When ZnP<sub>2</sub> (zinc diphosphide) (No. 15) is calculated with HSE06, the theoretical energy gap is 1.4 eV. Measurements on ZnP2 (P43212) find a band gap of 2.1 eV (single crystal, indirect gap). When interstitial copper (Cu<sub>i</sub>) in NiSi<sub>64</sub> (No. 166) is calculated with r²SCAN (remark: may include the filling of a band), the binding energy of a single interstitial Cu atom is -1.45 eV. We ran HSE06 on niobium iron antimonide half-Heusler and found that its theoretical direct band gap is 2.13 eV and its theoretical band gap with SOC is 1.25 eV. As measured, it has a band gap of 0.41 eV (room-temperature FTIR reflectance). When the (321) facet of Ir<sub>3</sub>Sm<sub>5</sub> (No. 130) is calculated with r²SCAN, the E<sub>vac</sub> − E<sub>F</sub> is 3.0 eV. When Mg18Zn8TiO27 (R-3m) is calculated with HSE06, the theoretical energy gap is 0.6 eV. We ran r²SCAN on Ca<sub>2</sub>Cu<sub>3</sub> (No. 64) and found that its density is 4.54 g/cm³, its formation energy with respect to competing phases is 10 meV atom⁻¹, its atomisation energy per atom is 3.27 eV atom⁻¹ and its electronic DOS g(E<sub>F</sub>) is 0.48 per eV per atom. We ran r2SCAN+DMFT at 600 K with a fixed double counting, paramagnetic on CoHfPt<sub>2</sub> (No. 123) (double counting: fixed, kelvin: 600) and found that its charge gap of the paramagnetic DMFT solution is 0.0 eV. We ran r²SCAN on the (111) surface of Sc12Cu5In (Immm) and found that its specific surface energy is 1.4 J/m². When NSiTi<sub>3</sub> (No. 63) is calculated with revTPSS, the volume per atom is 13 Å³/atom. When HfZrO4 (P21) is calculated with r2SCAN+rVV10, the bulk modulus K is 220 GPa. When δ-strontium metasilicate is calculated with HSE06, the theoretical direct band gap is 6.17 eV, the theoretical band gap with SOC is 6.17 eV, the density is 3.81 g/cm³ and the formation energy with respect to competing phases is 20 meV atom⁻¹. When SrSiO3 (monoclinic, C2/c) is measured, the density is 3.65 g/cm³. We ran r²SCAN on La2YO3 (P-3m1) and found that its formation enthalpy is -3.1 eV atom⁻¹.